DFT results

TPSS run on BC2P (space group P222_1, #17) finished: calculated minimum direct band gap = 0.739 eV
SCAN run on half-Heusler TiNiSn (space group F-43m), +2.25% biaxial strain in the (001) plane finished: calculated minimum direct band gap = 1.286 eV
DFT (PBE) run on KNaGeAs2 (space group Ima2), -1% biaxial strain in the (001) plane finished: calculated minimum direct band gap = 0.728 eV
LAK run on SrCaTi2O6 (space group P4/mmm) finished: calculated minimum direct band gap = 2.768 eV
rev-vdW-DF2 run on Ge4SSe2Te (space group Pm, #6), (001) in-plane biaxial strain of +2%, no out-of-plane cell relaxation finished: calculated minimum direct band gap = 0.748 eV
PBE+D3(BJ) run on InSbSeTe2 (space group R3m, #160), cell parameters taken from BiSbSeTe2 (remark: doubtful: the gap is so narrow that the bands may be crossed or inverted) finished: calculated minimum direct band gap = 0.217 eV
DFT (PBE) run on Tl3NbSe4 (space group I-43m, #217) finished: calculated minimum direct band gap = 2.109 eV
PBE+D3(BJ) run on ordered Ge0.5Si0.5O2 (space group P2/c, #13), (001) in-plane biaxial strain of +2%, no out-of-plane cell relaxation finished: calculated minimum direct band gap = 2.265 eV
r2SCAN meta-GGA run on CuNbO3 (space group R-3c, #167) finished: calculated minimum direct band gap = 0.446 eV [experiment: CuNbO3 (C2/m): smallest direct gap = 2.09 eV (powder, diffuse reflectance)]
HSE06 hybrid DFT run on ordered Hf0.5Zr0.5O2 (space group Pc, #7) finished: calculated minimum direct band gap = 5.913 eV
PBE0 run on rutile TiO2 (space group P42/mnm), +2.25% biaxial strain in the (001) plane finished: calculated minimum direct band gap = 4.060 eV [experiment: unstrained TiO2 (rutile, P42/mnm): smallest direct gap = 3.2 eV]
PBE0 run on ordered AlAs0.5Sb0.5 (space group R3m, #160), uniaxial strain ε = +1% along [11-20] finished: calculated minimum direct band gap = 1.660 eV
HSE03 run on SrCaHf2O6 (space group Fm-3m, #225), cell parameters taken from SrCaTi2O6 finished: calculated minimum direct band gap = 5.286 eV
PBE0 run on HfZrTi2O8 (space group C222, #21) finished: calculated minimum direct band gap = 4.464 eV
DFT (PBEsol) run on tin monoxide, two-dimensional crystal, biaxial strain ε_∥ = +1% finished: calculated minimum direct band gap = 2.984 eV
DFT (PBEsol) run on Zr2TiO6 (space group I4/mmm) finished: calculated minimum direct band gap = 1.515 eV
rSCAN run on 4H diamond (C) (space group P63/mmc), +1.6% uniaxial strain along [0001] finished: calculated minimum direct band gap = 5.298 eV [experiment: unstrained C (diamond, Fd-3m): smallest direct gap = 7.5 eV (approximate)]
DFT (PBE) run on FeSi-type ruthenium monosilicide (space group P2_13, #198) finished: calculated minimum direct band gap = 0.329 eV [experiment: band gap = 0.26 eV (electrical transport)]
mBJ run on monoclinic zirconia, (010) plane strained biaxially by -0.75% finished: calculated minimum direct band gap = 4.840 eV [experiment: unstrained ZrO2 (monoclinic, P21/c): smallest direct gap = 5.3 eV (electron energy loss spectroscopy)]
r²SCAN+D4 run on ordered Ga0.5Al0.5Sb (space group P-4m2, #115), P = 4 GPa finished: calculated minimum direct band gap = 1.008 eV
DFT (PBE) run on ScCu2GaO4 (space group P2/m, #10), cell parameters taken from ScCu2InO4 finished: calculated minimum direct band gap = 1.121 eV
DFT-LDA run on HfSnO4 (space group I4_1/a, #88) finished: calculated minimum direct band gap = 3.068 eV
PBE+U run on MgGeSi2O6 (space group R3, #146), cell parameters taken from MgGeTi2O6 finished: calculated minimum direct band gap = 2.588 eV
WC run on lithium bismuthate (space group R-3, #148) finished: calculated minimum direct band gap = 1.270 eV [experiment: LiBiO3 (Pccn): optical gap = 1.8 eV (diffuse reflectance)]